First-principles data

| Crystal | Space group | System | Method | Remark | Result | measured |
|---|---|---|---|---|---|---|
| trigonal CaAlAs | P3m1, #156 | (11$\bar{2}$0) surface plane, 5.9 Å film | DFT-PBEsol | - | EA 3.63 eV | - |
| C | Fd-3m | - | PET-MAD-S 1.6 (machine-learned potential) | - | atomic volume 5.6 A^3/atom | volume = 5.67 Å³/atom (303 K, diffraction) |
| zeta-Fe2N-type tungsten semicarbide | - | - | DFT-PBEsol | - | a 4.717 angstrom; b lattice parameter 6.036 angstrom; cell parameter along the c axis 5.185 angstrom | a = 4.719, b = 6.017, c = 5.181 Å (single crystal, single-crystal X-ray diffraction, on the paper's own axes) |
| 1T-hafnium(IV) selenide | P$\bar{3}$m1, #164 | atomically thin sheet, 2 layers | HSE06@PBE | - | valence band maximum below the vacuum level 5.88 eV | - |
| Ga2TeSe | P3m1 | neutral Ga-on-Te antisite (site 2 of 2), 32-atom cell, from the pure elements | DFT (LDA) | doubtful: it includes the strain energy of another functional's geometry | formation energy 2.23 eV | - |
| α-strontium disilicide | - | (001) surface plane, 6.6 Å film | DFT-HSE06 | - | theoretical band gap E$_{g}$ 0.00 eV | bulk SrSi2 (P4332): band gap = 0.04 eV (polycrystal, electrical transport) |
| CsCl-type RbBr | Pm-3m | (110) surface, 11.5 Å film | DFT (LDA) | - | EA 1.75 eV | - |
| monoclinic HgPBr | Cm, #8 | - | PBE+D3(BJ) | - | average DOS within approximately ±0.2 eV of the Fermi level 0.123 states/eV per atom; Voigt–Reuss–Hill shear modulus 6.53 GPa; isotropic Young's modulus in the Voigt–Reuss–Hill (VRH) scheme 18.18 GPa; ν (Hill average) 0.393 | - |
| rhombohedral ordered Sn$_{0.5}$Ge$_{0.25}$Si$_{0.25}$ | R3m, #160 | - | DFT-PBEsol | without LO-TO splitting | top zone-centre optical mode 326 cm-1 | - |
| orthorhombic ordered NbAs$_{0.5}$P$_{0.5}$ | Imm2, #44 | (010) surface plane, 3.4 Å film | DFT-r2SCAN | - | valence band maximum below the vacuum level 4.95 eV | - |
| Mg$_{3}$Au | - | (0001)-oriented slab, about 13 Å thick, with In for the outermost Mg | DFT-PBE | - | WF 4.13 eV | - |
| monoclinic V$_{2}$W$_{3}$ | C2/m, #12 | (110) surface plane, 4.1 Å film | DFT-PBEsol | - | average DOS within approximately ±0.2 eV of the Fermi level 1.149 states/eV per atom | - |
| trigonal Ga$_{2}$CO | P3m1, #156 | - | SevenNet-l3i5 (machine-learned potential) | - | C$_{44}$ 50.99 GPa; ν (Hill average) 0.323; aggregate compressional wave velocity V$_{P}$ 6.148 km s⁻¹; transverse sound velocity v$_{t}$ of the polycrystalline aggregate 3.141 km s⁻¹; Debye temperature from elastic constants 447.7 K | - |
| monoclinic K$_{2}$PbSiTe$_{4}$ | C2/m, #12 | - | WC | - | average DOS within approximately ±0.2 eV of the Fermi level 0.504 states/eV per atom | - |
| rhombohedral ScAlCl$_{6}$ | R$\bar{3}$, #148 | - | DFT-PBE | - | atomic volume 23.2 A^3/atom | - |
| CdSe | Fm-3m | (110) surface, 8.0 Å film | DFT-PBE | doubtful: it includes the strain energy of another functional's geometry | surface energy 0.37 J m⁻² | - |
| tetragonal SnIrO$_{4}$ | I4$_{1}$md, #109 | - | MACE-MPA-0 (machine-learned potential) | - | Voigt–Reuss–Hill shear modulus 73.94 GPa; isotropic Young's modulus in the Voigt–Reuss–Hill (VRH) scheme 196.5 GPa; C$_{11}$ 339.8 GPa; C$_{12}$ 54.18 GPa; C$_{13}$ 151.9 GPa; C$_{33}$ 351.8 GPa | - |
| HfZrS4 | P-3m1 | neutral Zr vacancy, 36-atom cell | HSE06@PBE | - | theoretical maximum bandgap in the neighbourhood of the Fermi energy 1.542 eV; theoretical HOMO-LUMO gap 1.542 eV | - |
| BN | F-43m | - | DFT-PBE | - | atomic volume 6.0 A^3/atom | volume = 5.91 Å³/atom (diffraction) |
| trigonal SnSi$_{2}$Ge$_{3}$ | P3m1, #156 | aluminum substituting for tin (site 1 of 2), 1 in 8 | PBEsol0 | doubtful | total spin moment per cell 0.000 μB; largest atomic spin magnetic moment 0.000 μB | - |
| SnSi5C6 | P3m1 | neutral Si vacancy (site 2 of 5), 36-atom cell, from the pure elements | SevenNet-l3i5 (machine-learned potential) | - | formation energy 6.55 eV | - |
| NaSrIn3P4 | P-43m | neutral In interstitial, 36-atom cell | DFT-PBE | - | maximum atomic displacement in the host lattice 1.639 angstrom | - |
| monoclinic HfTi$_{2}$SiO$_{8}$ | Pm, #6 | fluorine substituting for oxygen (site 8 of 8), 6.25% F | WC | - | total spin moment per cell 0.988 μB; largest atomic spin magnetic moment 0.299 μB | - |
| tetragonal CsMn$_{2}$P$_{2}$ | I4/mmm, #139 | (101) surface plane, 3.7 Å film | DFT-PBE | - | average nearest-neighbor distance 2.488 angstrom; extent of the slab's atomic coordinates along the surface normal 2.398 angstrom; minimum distance between any two atoms 2.228 angstrom | - |
| tetragonal K$_{2}$PdCl$_{4}$ (potassium palladium(II) chloride) | P4/mmm, #123 | - | DFT-PBEsol | - | atomic volume 28.5 A^3/atom | volume = 28.77 Å³/atom (diffraction) |
| ZrTiSi4 | Amm2 | neutral Ti-on-Zr antisite, 30-atom cell, from the pure elements | DFT-PBEsol | doubtful: it includes the strain energy of another functional's geometry | formation energy 0.60 eV | - |
| trigonal ordered Ge$_{0.2}$Si$_{0.8}$C | P3m1, #156 | gallium substituting for silicon (site 2 of 4), 1 in 16 | optB86b-vdW | doubtful: it includes the strain energy of another functional's geometry | substitutional energy 2.29 eV | - |
| tetragonal Al$_{2}$CoCu | P4/mmm, #123 | (110) surface plane, 8.0 Å film | DFT-PBE | - | average DOS within approximately ±0.2 eV of the Fermi level 0.554 states/eV per atom | - |
| SnSb$_{2}$Te$_{4}$ | - | atomically thin sheet | DFT-r2SCAN | - | a 4.345 angstrom; height difference Δz between the highest and lowest atoms 11.08 angstrom | - |
| orthorhombic TaV | Cmmm, #65 | (100) surface plane, 4.8 Å film | DFT-PBE | - | theoretical band gap E$_{g}$ 0.00 eV | - |
| LaIn | I4/mmm | - | DFT-PBEsol | - | density 7.280 g cm⁻³; average nearest-neighbor distance 3.270 angstrom; a 7.186 angstrom; cell parameter along the c axis 8.966 angstrom; avg. distance from La to its 12 NNs 3.476 angstrom | - |
| rhombohedral Ti$_{8}$C$_{5}$ | R$\bar{3}$m, #166 | neutral carbon vacancy (site 3 of 3), 26-atom cell, C-rich | DFT-r2SCAN | doubtful: it includes the strain energy of another functional's geometry | formation energy 2.32 eV | - |